GGA-PBE gives AgAu4Cr in #36 a unit-cell parameter a of 5.600 angstrom, a cell parameter along the b axis of 9.407 angstrom and a lattice constant c of 8.142 angstrom. GGA-PBEsol gives PdNiGeSi in Pmn21 a unit-cell parameter a of 3.422 angstrom, a cell parameter along the b axis of 5.496 angstrom, a lattice constant c of 5.926 angstrom, a calculated density of 7.923 g cm⁻³, a mean nearest-neighbour (NN) spacing of 2.365 angstrom and a shortest center-to-vertex distance in the Ni coordination polyhedron of 2.402 angstrom. GGA-PBE gives CoLiF4 in #14 (+1% uniaxial strain along [010]) a unit-cell parameter a of 5.499 angstrom, a cell parameter along the b axis of 4.783 angstrom, a lattice constant c of 5.627 angstrom, a calculated density of 3.503 g cm⁻³, a mean nearest-neighbour (NN) spacing of 1.925 angstrom and a shortest center-to-vertex distance in the F coordination polyhedron of 1.839 angstrom. As measured, CoLiF4 (P21/c) has a = 5.447, c = 5.54 Å (Guinier X-ray powder diffraction, on the paper's own axes). r2SCAN meta-GGA gives CsCl-type AlRu a unit-cell parameter a of 2.982 angstrom, a calculated density of 8.019 g cm⁻³, a mean nearest-neighbour (NN) spacing of 2.583 angstrom, a shortest center-to-vertex distance in the Al coordination polyhedron of 2.583 angstrom and a d_max from Al to its first coordination shell of 2.583 angstrom. When it is measured, a = 2.992 Å (quoted from Fleischer et al.) and the density is 7.87 g/cm³ (CsCl type (B2), theoretical density). GGA-PBEsol gives InLiO in P4/mmm (+4.5% biaxial strain in the (110) plane) a unit-cell parameter a of 2.983 angstrom, a lattice constant c of 4.662 angstrom, a calculated density of 5.538 g cm⁻³, a mean nearest-neighbour (NN) spacing of 2.117 angstrom, a shortest center-to-vertex distance in the In coordination polyhedron of 2.331 angstrom and a d_max from In to its first coordination shell of 2.331 angstrom. GGA-PBE gives ordered Hf0.75Zr0.25S2 in #115 (at 12 GPa) a unit-cell parameter a of 4.261 angstrom, a lattice constant c of 12.28 angstrom, a calculated density of 6.578 g cm⁻³, a mean nearest-neighbour (NN) spacing of 2.489 angstrom and an average of the 10 shortest interatomic distances from the S site of 2.889 angstrom. GGA-PBEsol predicts that Al3Ni2Co2 in #166 has a unit-cell parameter a of 2.649 angstrom, a lattice constant c of 41.73 angstrom, a calculated density of 6.212 g cm⁻³, a mean nearest-neighbour (NN) spacing of 2.454 angstrom and a d_max from Co to its first coordination shell of 2.649 angstrom. GGA-PBEsol gives Zr3Hf2SiCN3 in #44 a unit-cell parameter a of 3.275 angstrom, a cell parameter along the b axis of 4.769 angstrom, a lattice constant c of 16.91 angstrom, a calculated density of 8.963 g cm⁻³ and a mean nearest-neighbour (NN) spacing of 2.275 angstrom. GGA-PBEsol gives Sn2In3 in #69 a unit-cell parameter a of 4.380 angstrom, a cell parameter along the b axis of 4.780 angstrom, a lattice constant c of 24.80 angstrom, a calculated density of 7.443 g cm⁻³, a mean nearest-neighbour (NN) spacing of 3.242 angstrom and a shortest center-to-vertex distance in the Sn coordination polyhedron of 3.242 angstrom. GGA-PBEsol predicts that Ba2TiSnO6 in P4/mmm has a unit-cell parameter a of 5.716 angstrom, a lattice constant c of 4.062 angstrom, a calculated density of 6.722 g cm⁻³, a mean nearest-neighbour (NN) spacing of 2.163 angstrom, a shortest center-to-vertex distance in the Ba coordination polyhedron of 2.858 angstrom and a d_max from Ba to its first coordination shell of 2.866 angstrom. GGA-PBEsol gives GdCoAgB2 in I-4m2 (at 12 GPa) a unit-cell parameter a of 3.623 angstrom, a lattice constant c of 8.951 angstrom, a calculated density of 9.768 g cm⁻³, a mean nearest-neighbour (NN) spacing of 2.146 angstrom, a shortest center-to-vertex distance in the Ag coordination polyhedron of 2.270 angstrom and a d_max from Ag to its first coordination shell of 2.270 angstrom. GGA-PBEsol gives Ti4TaC5 in #166 a unit-cell parameter a of 3.066 angstrom, a lattice constant c of 37.37 angstrom, a calculated density of 7.082 g cm⁻³, a mean nearest-neighbour (NN) spacing of 2.157 angstrom, a shortest center-to-vertex distance in the C coordination polyhedron of 2.143 angstrom and a d_max from C to its first coordination shell of 2.189 angstrom. DFT-LDA gives Ni3Fe5 in #65 (-2.4% biaxial strain in the (100) plane) a unit-cell parameter a of 4.885 angstrom, a cell parameter along the b axis of 13.63 angstrom, a lattice constant c of 2.346 angstrom, a calculated density of 9.681 g cm⁻³, a mean nearest-neighbour (NN) spacing of 2.346 angstrom and a shortest center-to-vertex distance in the Fe coordination polyhedron of 2.346 angstrom. PBE+U predicts that NiMnBa4O6 in #9 has a unit-cell parameter a of 5.871 angstrom, a cell parameter along the b axis of 11.63 angstrom, a lattice constant c of 12.68 angstrom and an interaxial angle β in the conventional cell of 94.00 °. GGA-PBE predicts that VTi3Si4 in #47 (+1.5% biaxial strain in the (010) plane) has a unit-cell parameter a of 3.587 angstrom, a cell parameter along the b axis of 4.177 angstrom, a lattice constant c of 7.672 angstrom, a calculated density of 4.433 g cm⁻³, a mean nearest-neighbour (NN) spacing of 2.613 angstrom and a shortest center-to-vertex distance in the V coordination polyhedron of 2.597 angstrom. r2SCAN meta-GGA gives InAu2Pd in #156 (at 8 GPa) a unit-cell parameter a of 3.026 angstrom, a lattice constant c of 8.660 angstrom, a calculated density of 14.87 g cm⁻³ and a mean nearest-neighbour (NN) spacing of 2.744 angstrom. PBE+D3(BJ) predicts that ReMoS2Se2 in #156 (at 1.5 GPa) has a unit-cell parameter a of 3.164 angstrom, a lattice constant c of 12.18 angstrom, a calculated density of 7.926 g cm⁻³, a mean nearest-neighbour (NN) spacing of 2.432 angstrom, a shortest center-to-vertex distance in the Mo coordination polyhedron of 2.393 angstrom and a d_max from Mo to its first coordination shell of 2.515 angstrom. GGA-PBE predicts that LaSrRbTeO6 in #216 (-1.6% biaxial strain in the (111) plane) (remark: doubtful: the cells may differ in a second way, such as a distortion that only some of them made, so their differences needn't come from the stated change) has a unit-cell parameter a of 8.658 angstrom, a calculated density of 5.493 g cm⁻³, a mean nearest-neighbour (NN) spacing of 2.172 angstrom, a shortest center-to-vertex distance in the O coordination polyhedron of 1.959 angstrom, a d_max from O to its first coordination shell of 1.965 angstrom and a lattice strain Δd/d0 of the (111) planes of 4.327 %. GGA-PBE predicts that WHfLi2O6 in #146 has a unit-cell parameter a of 5.211 angstrom, a lattice constant c of 13.96 angstrom, a calculated density of 7.168 g cm⁻³ and a mean nearest-neighbour (NN) spacing of 1.966 angstrom. GGA-PBEsol gives CdPbGeS4 in #82 (-1.2% biaxial strain in the (001) plane) a unit-cell parameter a of 6.475 angstrom, a lattice constant c of 9.091 angstrom, a calculated density of 4.535 g cm⁻³, a mean nearest-neighbour (NN) spacing of 2.355 angstrom, a shortest center-to-vertex distance in the Cd coordination polyhedron of 2.514 angstrom and a d_max from Cd to its first coordination shell of 2.514 angstrom. GGA-PBEsol gives paratellurite (TeO2) (-3.6% uniaxial strain along [110]) a unit-cell parameter a of 4.716 angstrom, a lattice constant c of 7.521 angstrom, a calculated density of 6.341 g cm⁻³, a d_max from O to its first coordination shell of 2.127 angstrom and an average strain perpendicular to the loading direction of 0.104 %. Experiment gives unstrained TeO2 (P43212) a = 4.811, c = 7.613 Å (powder X-ray diffraction). Experiment gives unstrained TeO2 (α (paratellurite), P41212) a density of 6 g/cm³ (single crystal). GGA-PBEsol predicts that CdZnSe2 in P3m1 has a unit-cell parameter a of 4.128 angstrom, a lattice constant c of 6.839 angstrom, a calculated density of 5.523 g cm⁻³ and a mean nearest-neighbour (NN) spacing of 2.493 angstrom. r2SCAN meta-GGA gives NaI in #225 (at 1 GPa) a unit-cell parameter a of 6.340 angstrom, a calculated density of 3.907 g cm⁻³, a mean nearest-neighbour (NN) spacing of 3.170 angstrom, a shortest center-to-vertex distance in the I coordination polyhedron of 3.170 angstrom, a d_max from I to its first coordination shell of 3.170 angstrom and a relative change in volume ΔV/V0 of -4.873 %. Measurements on NaI (Fm-3m) at ambient pressure find a density of 3.67 g/cm³. Measurements on NaI (rock-salt (B1), Fm-3m) at ambient pressure find a = 6.46 Å (298 K). DFT-LDA predicts that ordered Hf0.5Zr0.25Ti0.25O2 in #115 (+0.8% biaxial strain in the (001) plane) has a unit-cell parameter a of 3.936 angstrom, a lattice constant c of 10.13 angstrom, a calculated density of 6.601 g cm⁻³, a mean nearest-neighbour (NN) spacing of 2.003 angstrom, a shortest center-to-vertex distance in the Zr coordination polyhedron of 2.042 angstrom and a lattice strain Δd/d0 of the (001) planes of -1.020 %.